First-principles data

We ran HSE06 hybrid DFT on Ti2SnO6 (P-31m) and found that its theoretical least direct gap is 3.96 eV.
When Ti6GeN (R-3m, #166) is calculated with r2SCAN meta-GGA, the density is 5.10 g/cm³, the energy above competing phases is 84 meV/atom, the cohesive energy is 5.31 eV/atom and the states at Fermi level is 0.44 per eV per atom.
We ran HSE06 hybrid DFT on ZnInAlS4 (I-4, #82) and found that its theoretical least direct gap is 3.29 eV.
We ran HSE06 hybrid DFT on CuGa3P2Se2 (P-4m2, #115) and found that its theoretical least direct gap is 1.63 eV.
When the (310) surface of HgZn2SeS2 (Cmc21) is calculated with r2SCAN+rVV10, the surface energy is 0.47 J/m2.
We ran HSE06 hybrid DFT on Li4BaSb2 (R-3m, #166) and found that its bulk modulus in HSE06 is 31 GPa, its shear modulus in HSE06 is 25 GPa and its Young's modulus in HSE06 is 59 GPa.
We ran r2SCAN meta-GGA on the (102) surface of In2GeSe (I-42d) and found that its surface energy is 0.53 J/m2.
When ZnBeSi2N4 (I-4, #82) is calculated with diffusion Monte Carlo on cohesion (with LDA's fixed nodes, against r2SCAN), the correction by diffusion Monte Carlo to the cohesive energy is -0.02 eV per atom.
When Ba2MgSi2O7 (P-421m) is calculated with r2SCAN meta-GGA, the bulk modulus is 90 GPa. As measured, Ba2MgSi2O7 (C2/c) has a bulk modulus of 85 GPa (high-pressure synchrotron X-ray diffraction).
When ordered Ba0.5Sr0.5O (R-3m, #166) is calculated with diffusion Monte Carlo on cohesion (with LDA's fixed nodes), the cohesive energy by diffusion Monte Carlo is 5.08 eV per atom.
When cobalt arsenate (P2_1/c, #14) is calculated with r2SCAN+U, the net moment is 0.00 μB/atom.
We ran AFQMC on cohesion (with the RPA's size correction) on ordered Sr0.25Ca0.75O (Pm-3m, #221) and found that its cohesive energy by AFQMC is 5.401 eV per atom and its share of the cohesive energy that comes from correlation is 34 %.
When GdCoC(001) surface (P4_2/mmc, #131) is calculated with r2SCAN meta-GGA, the work function is 2.37 eV.
We ran r2SCAN meta-GGA on cubic strontium ferrate(IV) and found that its largest atomic moment is 3.17 μB, its magnetisation is 0.81 T, its size of the spin polarisation at Fermi level is 9 % and its lead of parallel spins over the best other order is 7 meV per magnetic atom. Experiment gives it an ordered moment of 2.7 μB (perovskite, for Fe, 77 K, helical spin structure) and a saturation moment per atom of 0.7 μB (in a saturating field, 4 K, pulsed-field magnetization along [111]).
We ran r2SCAN meta-GGA on InGeSe (R-3m, #166) and found that its net moment is 0.00 μB/atom.
When CrB-type scandium monosilicide is calculated with r2SCAN meta-GGA, the bulk modulus is 107 GPa.
We ran G0W0@HSE06 with spin-orbit coupling on BiGeTe3 (P-31m, #162) and found that its inversion energy by G0W0 (negative if inverted) is 0.30 eV and its margin of the class by G0W0 is 0.30 eV.
We ran r2SCAN meta-GGA on CaAuP(10-12) surface (P6_3/mmc, #194) and found that its surface energy is 0.79 J/m2.
We ran r2SCAN+rVV10 on Zn2(BO3)(OH) (P2_1, #4) and found that its energy of formation is -1.85 eV/atom. Experiment gives Zn2(BO3)(OH) (P21) a formation enthalpy of -3030 kJ/mol for Zn4B2H2O8, or -1.963 eV/atom (powder, solution calorimetry in hydrochloric acid).
When CoZn3 (P6_3/mmc, #194) is calculated with r2SCAN meta-GGA, the largest atomic moment is 1.51 μB, the magnetisation is 0.00 T, the size of the spin polarisation at Fermi level is 0.00 % and the lead of parallel spins over the best other order is -63 meV per magnetic atom.
When CuAu-type In0.5Ga0.5As is calculated with HSE06 hybrid DFT, the theoretical band gap is 0.71 eV. Measurements on In0.5Ga0.5As (alloy, F-43m) find a band gap of 0.75 eV.
When ordered In0.2Al0.8Sb (I-4, #82) (light: sun, lifetime: 1, gap: HSE06, bands: semilocal) is calculated with a photovoltaic cell's simulation (drift-diffusion, with HSE06's gap and AMSET on r2SCAN's bands), the cell efficiency in sunlight is 13.0 %, the open-circuit voltage in sunlight is 0.80 V, the short-circuit current per watt in sunlight is 207 mA/W and the fill factor in sunlight is 79 %.
We ran derived from DFT (r2SCAN) on monoclinic Cu2SiS3 (Cc) and found that its band gap of the r2SCAN run from which G0W0 starts is 1.61 eV.
We ran r2SCAN+rVV10 on stibnite antimony trisulfide(100) surface and found that its ionization energy is 5.70 eV.
When Ba2CaMgAl2F14 (C2/c) is calculated with HSE06 hybrid DFT, the theoretical least direct gap is 9.75 eV.
We ran r2SCAN+rVV10 on MnC4N4H20Te2 (C2/c) and found that its volume is 9.8 Å³/atom.
When LaSb3Te6 (P2_1/m, #11) is calculated with r2SCAN+rVV10, the density is 6.13 g/cm³, the energy above competing phases is 33 meV/atom and the cohesive energy is 3.31 eV/atom.
We ran r2SCAN+rVV10 on Ca3LaSb3 (P2_13, #198) and found that its net moment is 0.00 μB/atom.
When holmium aluminate(100) surface (Pnma, #62) is calculated with r2SCAN+U, the surface energy is 1.75 J/m2.
When Ba4Cr3O10 (I4/mmm, #139) is calculated with r2SCAN meta-GGA, the density is 6.42 g/cm³, the energy above competing phases is 98 meV/atom and the cohesive energy is 5.40 eV/atom.
We ran r2SCAN meta-GGA on NiCd3(112) surface (P4_2/mnm, #136) (no spin) and found that its surface energy is 0.96 J/m2.
When ordered Sn0.5Ge0.5O2(010) surface (Cmmm, #65) is calculated with r2SCAN meta-GGA, the surface energy is 1.32 J/m2.